DFT results

DFT-PBEsol run on CoZnO2 in Cm, monoclinic, (001) biaxial strain, ε = -2% finished: volume = 11.4 Å³/atom
DFT-PBE run on FeNiP in Pm, +2% biaxial strain in the (010) plane, other dimensions held (remark: doubtful) finished: density of states within about 0.2 eV of the Fermi level = 0.446 states/eV per atom, spin polarisation near the Fermi level = -52.39 %, energy relative to the unstrained cell = 12.41 meV/atom
DFT (LDA) run on CdSnS2 in P4mm finished: mean Fermi velocity = 4.657 10⁵ m/s
PET-MAD-S 1.6 (machine-learned potential) run on CuAu-I ordered InGaAs2 in P-4m2, tetragonal, (001) biaxial strain, ε = +1.5% (remark: without LO-TO splitting) finished: top optical phonon = 235 cm-1
Tersoff (force field) run on 2H-Ge, (10-10) biaxial strain, ε = +1.2% finished: lowest optical phonon at the zone centre (negative if imaginary) = 110.9 cm⁻¹
DFT-PBEsol run on NiWMo2 in Cmm2, orthorhombic, under uniaxial strain of +0.8% in the [100] direction finished: lattice constant a = 3.244 Å, lattice constant b = 4.208 Å, lattice constant c = 8.353 Å, density = 12.65 g/cm³, mean distance to the nearest neighbour = 2.560 Å, shortest distance from Ni to its first shell of neighbours = 2.526 Å
DFT-PBEsol run on SrZrC2I2 in Cm, monoclinic finished: density of states within about 0.2 eV of the Fermi level = 0.346 states/eV per atom
DFT-PBE run on BaAg2GeS4 in I-42m, tetragonal finished: hole mass (harmonic mean over directions) = 0.559 m_e
DFT (r2SCAN) run on BiOF in R-3m, rhombohedral, (0001) biaxial strain, ε = -2.4% finished: theoretical smallest direct gap = 3.643 eV; vs experimental value: unstrained BiOF (P4/nmm): band gap = 3.93 eV (powder, diffuse reflectance)
DFT-PBEsol run on HfZrO4 in P-4m2, tetragonal, 3 GPa finished: lattice constant a = 3.556 Å, lattice constant c = 5.118 Å, density = 8.564 g/cm³, mean distance to the nearest neighbour = 2.067 Å
DFT (r2SCAN) run on TiZrSe4 in Imma, orthorhombic finished: density = 5.107 g/cm³, mean distance to the nearest neighbour = 2.599 Å, lattice constant a = 7.341 Å, lattice constant b = 7.631 Å, lattice constant c = 10.56 Å, mean distance from the Zr site to its 6 nearest neighbours = 2.683 Å
DFT-PBE run on W2MoO9 in P-3m1, -0.8% uniaxial strain along [0001] finished: theoretical band gap = 0.25 eV